Formula & Symmetry & System & Method & Remark & Result & expt. \\
\hline
AlB2N3 & No. 119 & +1% biaxial strain in the (100) plane & PBEsol & doubtful & hole mass (harmonic mean over directions) 0.780 m_e & - \\
cubic boron monoarsenide & - & +2.4% biaxial strain in the (111) plane & PBE & - & hole mass (harmonic mean over directions) 0.250 m_e; energy relative to the unstrained cell 16.33 meV/atom; mean in-plane stress, positive in tension 7.400 GPa & - \\
macedonite (lead titanium oxide) & - & +1% biaxial strain in the (001) plane & PBEsol & - & hole mass (harmonic mean over directions) 0.479 m_e; shear modulus (Hill average) 49.38 GPa; Young's modulus (Hill average) 124.6 GPa; elastic constant C11 242.8 GPa; elastic constant C12 99.71 GPa & unstrained PbTiO3 (P4mm): Young's modulus = 81 GPa (298 K), C12 = 101 GPa (single crystal, Brillouin scattering); unstrained PbTiO3 (perovskite, P4mm): C11 = 235 GPa (300 K, Brillouin scattering) \\
rock-salt strontium monosulfide & - & -1.2% uniaxial strain along [111] & r²SCAN & - & hole mass (harmonic mean over directions) 0.612 m_e & - \\
NaGaTe2 & No. 122 & - & PBEsol & - & hole mass (harmonic mean over directions) 0.357 m_e; elastic constant C11 46.28 GPa; elastic constant C12 20.93 GPa; elastic constant C13 19.78 GPa; elastic constant C33 17.79 GPa & - \\
rock-salt MgS & Fm-3m & +1% biaxial strain in the (001) plane & PBE & - & hole mass (harmonic mean over directions) 0.499 m_e & - \\
zinc-blende InP & F-43m & -1% biaxial strain in the (111) plane & LDA & - & hole mass (harmonic mean over directions) 0.109 m_e; energy relative to the unstrained cell 2.312 meV/atom; mean in-plane stress, positive in tension -1.507 GPa & unstrained InP (F-43m): hole mass = 0.4 m_e (averaged) \\
BaCdF4 & P4/mmm & - & LDA & doubtful & hole mass (harmonic mean over directions) 1.805 m_e & - \\
zinc-blende ZnSe & No. 216 & +0.75% biaxial strain in the (001) plane & r2SCAN+D3(BJ) & - & hole mass (harmonic mean over directions) 0.278 m_e; energy relative to the unstrained cell 0.715 meV/atom; mean in-plane stress, positive in tension 0.623 GPa & unstrained ZnSe (zincblende, F-43m): hole mass = 0.6 m_e (300 K) \\
zinc-blende hafnium(IV) carbide & - & - & vdW-DF-cx & doubtful: the gap is so narrow that the bands may be inverted & hole mass (harmonic mean over directions) 0.807 m_e & - \\
LuVSe4 & No. 141 & - & PBE & doubtful: the gap is so narrow that the bands may be inverted & hole mass (harmonic mean over directions) 0.917 m_e & - \\
Al2BP3 & No. 119 & +1% uniaxial strain along [100] & optB86b-vdW & - & hole mass (harmonic mean over directions) 0.343 m_e & - \\
dipotassium peroxide & No. 194 & - & revPBE+D3 & doubtful: it relaxed to a cell whose proportions differ from the given one's by over 8% & hole mass (harmonic mean over directions) 2.453 m_e & - \\
Mg4H5F3 & Imm2 & - & PBEsol & - & hole mass (harmonic mean over directions) 1.243 m_e; shear modulus (Hill average) 38.15 GPa; Young's modulus (Hill average) 95.96 GPa; highest zone-centre vibration of the computed cell 1446 cm⁻¹; energy of mixing from MgF2 and MgH2 in the P42/mnm structure 23.56 meV/atom; Poisson's ratio (Hill average) 0.258 & - \\
GeSiC2 & P-4m2 & - & PBE & - & hole mass (harmonic mean over directions) 0.415 m_e & - \\
PbSb2O6-type strontium metaantimonate & No. 162 & - & PBE+D3(BJ) & - & hole mass (harmonic mean over directions) 3.668 m_e & - \\